When åkermanite (dicalcium magnesium disilicate) is calculated with DFT-r2SCAN, the bulk modulus is 99 GPa. In the lab, it shows a bulk modulus of 93.5 GPa (powder, synchrotron X-ray diffraction).
We ran DFT-r2SCAN on monoclinic SrCoAl₂ (P2₁/m) and found that its bulk modulus is 60 GPa.
When hexagonal NaSrSb (P6₃/mmc) (-0.5% uniaxial strain along [1-100]) is calculated with DFT-r2SCAN, the energy relative to the unstrained cell is 0.049 meV/atom and the uniaxial stress, positive in tension is -0.094 GPa.
We ran SG4 on Ti2Ta5 (I4/mmm) (-1.2% biaxial strain in the (100) plane) and found that its density of states within about 0.2 eV of the Fermi level is 1.642 states/eV per atom, its energy relative to the unstrained cell is 3.656 meV/atom and its mean in-plane stress, positive in tension is -2.600 GPa.
We ran TM on Ti2ZnGa (P4/mmm) and found that its formation energy is -0.4 eV/atom.
When Mg4ZnHgAs4 (P3m1) (-1.5% uniaxial strain along [0001]) is calculated with DFT-r2SCAN, the volume is 21 Å³/atom.
When triclinic MnC₁₈N₅H₁₆O₄ (P1̄) is calculated with r2SCAN+rVV10, the net magnetic moment is 0.1 μB/atom.
We ran DFT-PBEsol on stannite Cu₂CdSnTe₄ and found that its volume is 30 Å³/atom.
When n-butane (C₄H₁₀) (-3.6% biaxial strain in the (001) plane, other dimensions held) is calculated with HSE06+D3, the theoretical band gap is 8.6 eV.
When Cd2Al2Te4Se (P-3m1) is calculated with PET-OMat-S+D3(BJ) (machine-learned potential), the bulk modulus is 34 GPa.
We ran HSE06+D3(BJ) on Hf2SnS4Se2 (P3m1) (+1.5% biaxial strain in the (0001) plane, other dimensions held) and found that its onset of strong absorption (10 per μm) is 2.605 eV, its reflectance at 589 nm is 27.06 %, its refractive index at 589 nm is 3.169, its extinction coefficient at 589 nm is 0.007, its refractive index at 193 nm is 2.477 and its extinction coefficient at 193 nm is 1.705.
When orthorhombic Pd₆CoAl₂ (Fmmm) is calculated with DFT-r2SCAN, the net magnetic moment is 0.3 μB/atom.
We ran DFT-PBEsol on tetragonal BaV₄O₆ (P4/mmm) and found that its formation energy is -2.5 eV/atom.
When tetragonal TaZnAl₂ (I4̄m2) is calculated with SevenNet-l3i5 (machine-learned potential), the elastic Debye temperature is 287.6 K.
We ran DFT-HSE06 on Gd2S3-type yttrium(III) oxide (-2% uniaxial strain along [010]) and found that its lattice constant a is 5.976 Å, its lattice constant b is 3.238 Å, its lattice constant c is 13.01 Å, its density is 5.957 g/cm³, its mean distance to the nearest neighbour is 2.246 Å and its shortest distance from O to its first shell of neighbours is 2.197 Å. Measurements on unstrained Y2O3 (cubic, Ia-3) find a density of 5 g/cm³.
We ran DFT-HSE06 on cubic PuZn₂ (Fd3̄m) and found that its theoretical band gap is 0.0 eV.